Computed values

DFT-r2SCAN run on Cs3MgF5 [P4/mmm] finished: theoretical band gap = 6.71 eV
optB86b-vdW run on Sb2TeSe2 [R-3m] finished: density = 6.09 g/cm³, energy above competing phases = 36 meV/atom
r2SCAN+rVV10 run on TaNiSi [Pnma] finished: energy of formation = -0.73 eV/atom
DFT-r2SCAN run on Sr2YNiPO3 [P4/nmm] finished: energy of formation = -2.49 eV/atom
DFT-r2SCAN run on TiWSi [Pnma] finished: root-mean-square Fermi velocity = 3.79 10⁵ m/s, plasma frequency along a = 3.63 eV, plasma frequency along b = 2.71 eV, plasma frequency along c = 3.25 eV
DFT-r2SCAN run on Al2GeTe [I-42d] finished: net moment = 0.00 μB/atom
r2SCAN+rVV10 run on weberite-type Na2Te2O7 finished: density = 5.06 g/cm³, energy above competing phases = -52 meV/atom, cohesive energy = 3.91 eV/atom
DFT-r2SCAN run on RbLuSe2 [R-3m] finished: volume = 29.4 Å³/atom; vs experimental value: volume 29.06 Å³/atom (153 K, diffraction)
DFT-r2SCAN run on AuMo6Se8 [R-3] finished: density = 7.37 g/cm³, energy above competing phases = 71 meV/atom, cohesive energy = 4.36 eV/atom, states at Fermi level = 0.68 per eV per atom
DFT-r2SCAN run on BiInS2 [R-3m], (0001) surface plane finished: surface energy = 0.11 J/m2
DFT-HSE06 run on CdInAsTe [R3m] finished: theoretical band gap = 0.32 eV
r2SCAN, against HSE06's band edges run on Zn3BeSe4 [P-43m], Co_Zn finished: defect's donor level, below the conduction-band bottom = 2.98 eV, defect's acceptor level, above the valence-band top = 2.29 eV, defect's deepest level, from the nearer band edge = 0.70 eV